Simulation summary

trigonal yttrium monobromide (YBr) (P3̄m1) was studied in vdW-DF (remark: doubtful: it includes the strain energy of another functional's geometry), where its formation enthalpy equals -1.42 eV per atom.
Within rVV10, rhombohedral W₂Co₃Ir (R3̄m) (remark: doubtful: it includes the strain energy of another functional's geometry) is found to have a formation enthalpy of 0.05 eV per atom.
wurtzite Si₀.₅Ge₀.₅ (P6₃mc) was studied in PET-MAD-S 1.6 (machine-learned potential), where its formation enthalpy equals 0.03 eV per atom.
Within RPBE, B1 tantalum carbide (remark: doubtful: it includes the strain energy of another functional's geometry) is found to have a formation enthalpy of -0.62 eV per atom. When it is measured, the formation enthalpy is -144.1 kJ/mol (298 K).
An atomically thin sheet of monoclinic HfTaSe₄ (P2/m) (1 layer) was studied in vdW-DF-cx, where its formation enthalpy equals -0.98 eV per atom.
An atomically thin sheet of trigonal ZrSSe (P3m1) (1 layer) was studied in SevenNet-l3i5 (machine-learned potential) (remark: doubtful: it includes the strain energy of another functional's geometry), where its formation enthalpy equals -1.42 eV per atom.
monoclinic ordered Nb₀.₅Ta₀.₅S₁.₅Se₀.₅ (Pm) was studied in PET-MAD-S 1.6 (machine-learned potential) (remark: doubtful: it includes the strain energy of another functional's geometry), where its formation enthalpy equals -1.14 eV per atom.
Within DFT-PBE, monoclinic ordered Ti₀.₅Zr₀.₅O₂ (P2₁/c) (remark: doubtful: it includes the strain energy of another functional's geometry) is found to have a formation enthalpy of -3.18 eV per atom. In the lab, ZrTiO4 (Pbcn) shows a formation enthalpy of -2024.1 kJ/mol, or -3.4964 eV/atom (298 K).
trigonal AuCoAs₂ (P3̄m1) was studied in DFT-r2SCAN (remark: doubtful: it includes the strain energy of another functional's geometry), where its formation enthalpy equals 0.00 eV per atom.
Within DFT-PBE, a sheet of Pt2PBr (R3m) (1 layer) (remark: doubtful: it includes the strain energy of another functional's geometry) is found to have a formation enthalpy of -0.22 eV per atom.
tetragonal ordered GaP₀.₈As₀.₂ (I4̄) was studied in rSCAN (remark: doubtful: it includes the strain energy of another functional's geometry), where its formation enthalpy equals -0.50 eV per atom.
monoclinic NiRh₂Te₄ (Cm) was studied in MACE-MPA-0 (machine-learned potential), where its formation enthalpy equals -0.36 eV per atom.
Within PET-OMat-S+D3(BJ) (machine-learned potential), cubic ordered HgTe₀.₇₅Se₀.₂₅ (P4̄3m) is found to have a formation enthalpy of -0.10 eV per atom.
monoclinic ordered Sn₀.₅Ge₀.₅Se (P2₁/m) was studied in PET-OMAD-S (machine-learned potential) (remark: doubtful: it includes the strain energy of another functional's geometry), where its formation enthalpy equals -0.32 eV per atom.
Within DFT-PBEsol, tetragonal lithium gallate (LiGaO₂) (P4₁2₁2) is found to have a formation enthalpy of -2.09 eV per atom.
monoclinic ordered Mg₀.₄Cd₀.₄Hg₀.₂Se (C2) was studied in r2SCAN+D3(BJ)-ATM, where its formation enthalpy equals -0.93 eV per atom.
Within DFT-r2SCAN, ferroselite (iron diselenide) (remark: doubtful) is found to have a formation enthalpy of -0.31 eV per atom. Experiment gives FeSe2 (Pnnm) a formation enthalpy of -109 kJ/mol, or -0.376 eV per atom (give or take 0.052, at 298 K).
An atomically thin sheet of monoclinic ordered Hf₀.₅Zr₀.₅STe (Pm) (1 layer) was studied in DFT (LDA) (remark: doubtful: it includes the strain energy of another functional's geometry), where its formation enthalpy equals -1.22 eV per atom.
Within r2SCAN+D3(BJ)-ATM, monoclinic AuAsO₃ (C2/c) (remark: doubtful: it includes the strain energy of another functional's geometry) is found to have a formation enthalpy of -0.71 eV per atom.
cubic ordered Ba₀.₇₅Sr₀.₂₅ZrO₃ (Im3̄m) was studied in SevenNet-0+D3(BJ) (machine-learned potential), where its formation enthalpy equals -3.34 eV per atom.
trigonal CdAl₂HfO₆ (P3̄m1) was studied in DFT-PBE, where its formation enthalpy equals -2.60 eV per atom.
Within DFT-r2SCAN, wurtzite AlAs (P63mc) (remark: doubtful: it includes the strain energy of another functional's geometry) is found to have a formation enthalpy of -0.63 eV per atom. Experimentally, AlAs (F-43m) has a formation enthalpy of -27.8 kcal/mol, or -0.603 eV/atom (298 K).
orthorhombic ordered Mg₀.₂₅Cd₀.₂₅Zn₀.₅O (Amm2) was studied in DFT-PBE, where its formation enthalpy equals -1.59 eV per atom.
Within DFT (LDA), an atomically thin sheet of rhombohedral PbBi₂Te₄ (R3m) (1 layer) is found to have a formation enthalpy of -0.18 eV per atom.